DFT results

Cs4KCuO2Se [P4/mmm]
functional: PBEsol
remark: doubtful
hole mass (harmonic mean over directions): 1.951 m_e

GeSi5 [C222], +3% biaxial strain in the (001) plane, other dimensions held
functional: Tersoff (force field)
energy relative to the unstrained cell: 22.81 meV/atom
mean in-plane stress, positive in tension: 5.598 GPa

Hf3ZrO8 [P-42m]
functional: evGW@r2SCAN
theoretical band gap: 6.7 eV

Hf4Se [Pm-3m]
functional: PBEsol
density of states within about 0.2 eV of the Fermi level: 0.708 states/eV per atom
shear modulus (Hill average): 59.41 GPa
Young's modulus (Hill average): 153.7 GPa
elastic constant C11: 286.3 GPa
elastic constant C12: 42.96 GPa
elastic constant C44: 35.12 GPa

monoclinic LaTaO4
functional: PBEsol
density: 7.913 g/cm³
mean distance to the nearest neighbour: 2.025 Å
lattice constant a: 7.624 Å
lattice constant b: 5.528 Å
lattice constant c: 7.789 Å
β of the conventional cell: 101.0 °
expt.: a = 7.701, b = 5.561 Å (monoclinic P21/c, ceramic, powder XRD, on the paper's own axes)

Ge2SeTe [P2_1/m], +3.38% shear deformation between [100] and [010]
functional: r2SCAN+rVV10
theoretical smallest direct gap: 0.339 eV

Zr4GaSnC2 [P-6m2]
functional: SevenNet-l3i5 (machine-learned potential)
lowest optical phonon at the zone centre (negative if imaginary): 59.23 cm⁻¹

Ta2PtAl3 [R-3m]
functional: PBEsol
volume: 15 Å³/atom

CaPbTe2 [P4/mmm]
functional: PET-MAD-S 1.6 (machine-learned potential)
bulk modulus: 41 GPa

CoPtNi2Al4 [P4mm]
functional: PBEsol
lowest optical phonon at the zone centre (negative if imaginary): 78.89 cm⁻¹

In2SeS [P2/m]
functional: PET-MAD-S 1.6 (machine-learned potential)
remark: doubtful: it relaxed to a cell whose proportions differ from the given one's by over 8%
volume: 26 Å³/atom

WPbO4 [P2_13]
functional: optB86b-vdW
hole mass (harmonic mean over directions): 4.356 m_e

SnPt2S4Se2 [P3m1]
functional: vdW-DF-cx
remark: doubtful: it includes the strain energy of another functional's geometry
formation energy: -0.5 eV/atom

Rb2KNaCu2Sb2 [Pm]
functional: r2SCAN
formation energy: -0.4 eV/atom

MoP2 [Pa-3]
functional: r2SCAN
volume: 18 Å³/atom

HfCo2Sn [P4_2/mmc], spins antiparallel between neighbouring (110) planes
functional: PBEsol
density: 11.69 g/cm³
mean distance to the nearest neighbour: 2.659 Å
expt.: HfCo2Sn (AlCu2Mn type, Fm-3m): density = 11.56 g/cm³ (X-ray density)